{"formula": "HfTi₃CN₃", "sg": "P4/mmm", "xc": "r2SCAN", "lattice constant a [Å]": 4.333, "lattice constant c [Å]": 4.379, "density [g/cm³]": 7.596, "mean distance to the nearest neighbour [Å]": 2.167}
{"formula": "CdCo₃Ca₂", "sg": "R3̄m", "xc": "LDA", "density of states within about 0.2 eV of the Fermi level [states/eV per atom]": 0.862, "spin polarisation near the Fermi level [%]": -53.74, "largest spin moment on one atom [μB]": 1.166, "magnetocrystalline anisotropy (positive for an easy axis) [meV/atom]": 0.016, "magnetocrystalline anisotropy per volume (positive for an easy axis) [MJ/m³]": 0.161, "orbital moment of the most magnetic element [μB]": 0.084}
{"formula": "CoAl5", "sg": "P4/mmm", "case": "on the lattice of AgAl5", "xc": "OFR2", "density of states within about 0.2 eV of the Fermi level [states/eV per atom]": 0.460}
{"formula": "ZrTi₄C₂Se", "sg": "P6̄m2", "xc": "PBEsol", "formation energy [eV/atom]": -0.82}
{"formula": "Ni₂UB₂C", "sg": "I4/mmm", "xc": "optB86b-vdW", "density of states within about 0.4 eV of the Fermi level [states/eV per atom]": 1.029, "largest spin moment on one atom [μB]": 1.156}
{"formula": "InAl₄P₂Sb₃", "sg": "Imm2", "case": "+0.75% uniaxial strain along [001]", "xc": "MACE-MPA-0 (machine-learned potential)", "volume [Å³/atom]": 26.8}
{"formula": "GaInRh₄Fe₂", "sg": "P4/mmm", "xc": "LDA", "volume [Å³/atom]": 13.5}
{"formula": "Au₂Ca₂STeF₂", "sg": "P4mm", "xc": "r2SCAN+rVV10", "remark": "without LO-TO splitting", "highest zone-center phonon frequency [cm-1]": 327}
{"formula": "CoPb8", "sg": "P-62m", "xc": "PET-OMat-S (machine-learned potential)", "volume [Å³/atom]": 29.3}
{"formula": "tetragonal SiS2", "sg": "I-42d", "case": "at 3 GPa", "xc": "r2SCAN", "hole mass (harmonic mean over directions) [m_e]": 0.992}
{"formula": "Ba6ZrO8", "sg": "Fm-3m", "case": "+2.25% shear strain between [110] and [001]", "xc": "HSE06", "calculated smallest direct gap [eV]": 4.020, "energy relative to the unstrained cell [meV/atom]": 1.336, "shear stress [GPa]": 0.933}
{"formula": "InGeS₃", "sg": "C2/m", "case": "at 0.5 GPa", "xc": "SOGGA", "mean electron effective mass [m_e]": 0.29}
{"formula": "Ge₂SnSiO₈", "sg": "Pmmm", "case": "+2% uniaxial strain along [001], other dimensions held", "xc": "GW (G₀W₀@PBEsol)", "calculated band gap [eV]": 3.50}
{"formula": "Ag6Ge2O7", "sg": "P21", "case": "+2% uniaxial strain along [001]", "experimental value": "unstrained Ag6Ge2O7 (P21): volume 14.50 Å³/atom (diffraction)", "xc": "r2SCAN", "volume [Å³/atom]": 14.6}
{"formula": "Ti2Ir2Co2CdGa", "sg": "P-4m2", "xc": "r2SCAN", "remark": "doubtful: the run may have ended in a false, metastable or unconverged electronic or spin state", "elastic constant C33 [GPa]": 274.7, "elastic constant C44 [GPa]": 114.7}
{"formula": "Zr2AgNi3In2", "sg": "P-4m2", "case": "-3% uniaxial strain along [001]", "xc": "HSE06", "remark": "doubtful", "energy relative to the unstrained cell [meV/atom]": 4.018}
{"formula": "MnCo2In", "sg": "Fm-3m", "xc": "r2SCAN", "bulk modulus [GPa]": 121}
{"formula": "Hf₂VSSe₅", "sg": "Cm", "xc": "HSE06+D3(BJ)", "largest spin moment on one atom [μB]": 1.732}
{"formula": "CuPt2CoAl4", "sg": "Cmmm", "xc": "PBEsol", "formation energy [eV/atom]": -0.69}
{"formula": "Mg₃Sr₂BaO₆", "sg": "C2", "case": "+3% shear strain between [100] and [010]", "xc": "PBEsol", "mean electron effective mass [m_e]": 0.39}
{"formula": "Sn₂K₂O₅", "sg": "C2/m", "xc": "r2SCAN", "remark": "doubtful", "hole mass (harmonic mean over directions) [m_e]": 4.602}
{"formula": "HfZrPt2Pd4", "sg": "P4/mmm", "xc": "vdW-DF3-opt2", "remark": "doubtful: the average over energy may be far from the value at the Fermi level itself, and can even change the other way", "density of states within about 0.2 eV of the Fermi level [states/eV per atom]": 0.299}
{"formula": "Al₃VZr₂", "sg": "R3̄m", "case": "no spin", "xc": "HSE06", "calculated band gap [eV]": 0.00}
{"formula": "MnRu2Zn", "sg": "Fm-3m", "xc": "PBEsol", "remark": "not the ground state", "elastic Debye temperature [K]": 382.6}